Computed values

| formula | symmetry | method | result | experiment |
|---|---|---|---|---|
| Ca₄AsCl₅ | C2/m, #12 | r2SCANh | computed least direct gap 2.67 eV; computed band gap with spin-orbit coupling 2.63 eV; density 2.43 g/cm³; energy above competing phases 17 meV/atom | - |
| PbSiO3 | R-3 | HSE06+D3 | computed least direct gap 4.31 eV; density 6.93 g/cm³; energy above competing phases 71 meV/atom | PbSiO3 (alamosite, monoclinic, P2/c): density 6.49 g/cm³ |
| MnScGaS₄ | Imma, #74 | HSE06 | computed least direct gap 0.66 eV | - |
| zinc-blende boron phosphide | - | HSE06 | computed least direct gap 4.35 eV; density 3.00 g/cm³; energy above competing phases -303 meV/atom | density 2.9 g/cm³ (sphalerite, low-temperature form); BP (F-43m): smallest direct gap 4.25 eV (film, photo- and electroreflectance) |
| PbZrO₄ | I4₁/a, #88 | HSE06 | computed least direct gap 3.00 eV | - |
| Bi2Te4O11 | C2/c | HSE06 | computed least direct gap 4.30 eV; computed band gap with spin-orbit coupling 3.68 eV; density 6.67 g/cm³; energy above competing phases 0 meV/atom | Bi2Te4O11 (chekhovichite, P21): density 7.005 g/cm³ (from X-ray cell) |
| brookite (titania) | - | HSE06 | computed least direct gap 3.91 eV; density 4.16 g/cm³; energy above competing phases 17 meV/atom | band gap 3.0 eV (brookite), density 4.133 g/cm³ (brookite) |
| topaz (Al₂SiO₄F₂) | - | HSE06 | computed least direct gap 8.07 eV; density 3.55 g/cm³; energy above competing phases -28 meV/atom | density 3.5 g/cm³ (topaz) |
| α-Al2O3 | R-3c | r2SCANh | computed least direct gap 8.17 eV; density 4.02 g/cm³; energy above competing phases -336 meV/atom | band gap 8.8 eV, density 4 g/cm³ (corundum, 298 K) |
| Zn₄B₆O₁₃ | I4̄3m, #217 | HSE06 | computed least direct gap 5.66 eV | band gap 5.71 eV (UV cutoff edge in transmission) |
| Ga₂Te₃ (digallium tritelluride) | Cc, #9 | HSE06 | computed least direct gap 1.51 eV | - |
| LiBe₄P₃ | R3̄m, #166 | HSE06 | computed least direct gap 2.71 eV; density 2.13 g/cm³; energy above competing phases 19 meV/atom | - |
| BiScTe3 | P2/m | HSE06 | computed least direct gap 1.34 eV | - |
| CsLuCdTe₃ | Cmcm, #63 | HSE06 | computed least direct gap 2.30 eV | - |
| Ca₂In₂SeS₄ | P3̄m1, #164 | rev-vdW-DF2 | computed least direct gap 0.12 eV | - |
| AlS | R3m | HSE06 | computed least direct gap 3.44 eV; density 2.00 g/cm³; energy above competing phases 1 meV/atom | - |